Computed values

- GaBPAs (space group R3m), +2.4% biaxial strain in the (0001) plane: DD-RSH-CAM calculated minimum direct band gap 1.563 eV
- ZnInPTe (space group R3m), on the lattice of ZnInPSe: MACE-MPA-0+D3(BJ) (machine-learned potential) B0 94 GPa
- PtSCl2 (space group P-1), (100) biaxial strain, ε∥ = +2.4%, ε⊥ = 0: HSE calculated minimum direct band gap 2.987 eV
- RbZnInCl6 (space group P312): G0W0+BSE exciton binding energy (lowest direct state) 1.292 eV, EX (lowest bright state) 5.542 eV, RI at 589 nm (incl. excitons) 1.753
- Mo2RuNiSi2 (space group R3m): GGA-PBEsol volume 15.0 A^3/atom
- CaCuOTe (space group P4/nmm): SevenNet-0 (machine-learned potential) ΔEf -1.22 eV/atom
- Na3PuO4 (space group Fmmm): GGA-PBEsol volume 13.0 A^3/atom; vs expt.: volume = 13.32 Å³/atom (298 K, diffraction)
- ScAg3 (space group P4/nmm): r²SCAN D(E) averaged from about 0.2 eV below to about 0.2 eV above EF 0.787 states/eV per atom
- S (space group P3221): HSE06+D3 calculated minimum direct band gap 3.638 eV, hole effective mass (harmonic mean over directions) 1.642 m₀
- Au2ZnO4 (space group Fd-3m): v2-sregTM (remark: doubtful: a missing or small moment may come from starting with too little spin, or none) D(E) averaged from about 0.4 eV below to about 0.4 eV above EF 1.056 states/eV per atom
- ZrPd7 (space group Fm-3m), at 3 GPa: r²SCAN unit cell dimension a 7.879 Å, crystal density 11.35 g cm⁻³, average nearest-neighbour interatomic distance 2.786 Å, avg. NN distance at the Zr site (12 neighbors) 2.786 Å
- VPt2Te6 (space group P-3m1): HSEsol largest on-site spin moment 2.028 μ_B